DFT results

- NaCl-type HfC: rVV10 lattice constant a 4.682 Å [lab value: a = 4.638 Å (fcc)]
- BeAl2O4 (space group Pnma), geometry optimized with r2SCAN: HSE06 hybrid DFT theoretical band gap 8.31 eV [lab value: band gap 9.0 eV (chrysoberyl, single crystal)]
- half-Heusler TiNiSn (space group F-43m): r2SCAN+rVV10 formation energy -0.60 eV per atom
- tetragonal BaO2 (space group I4/mmm): PBE+D3 lattice constant a 3.808 Å, lattice constant c 6.847 Å [lab value: a = 3.816, c = 6.851 Å (C11, tetragonal)]
- CuAl2-type FeGe2: vdW-DF3-opt2 spin moment of Fe 1.35 μB [lab value: ordered moment 1.2 μB (tetragonal Al2Cu type, for Fe)]
- antifluorite K2S: r2SCAN meta-GGA volume 33.8 Å³ per atom [lab value: volume 33.65 Å³/atom (diffraction)]
- Tl2CeP2S7 (space group P21/c): DFT (PBEsol) lattice constant a 9.224 Å, lattice constant b 6.662 Å, lattice constant c 20.361 Å, cell angle β 108.53 degrees
- Na2B8O13 (space group P2_1/c): BEEF-vdW volume 11.1 Å³ per atom [lab value: volume 10.70 Å³/atom (diffraction)]
- Zn2P2S6 (space group C2/m), on the r2SCAN+rVV10 structure: G0W0 from PBE theoretical least direct gap 3.71 eV
- fcc Pt: r2SCAN+rVV10 longitudinal speed of sound 4.10 km/s, transverse speed of sound 1.61 km/s, Debye temperature 219 K [lab value: longitudinal speed of sound 4080 m/s (fcc, 293 K), transverse speed of sound 1730 m/s (293 K), Debye temperature 225 K]
- YPtSb (space group F-43m), geometry optimized with r2SCAN: r2SCANh theoretical band gap 0.87 eV [lab value: band gap 0.16 eV (high-temperature resistivity)]
- BaV6O11 (space group P6_3/mmc): r2SCAN0 volume 10.8 Å³ per atom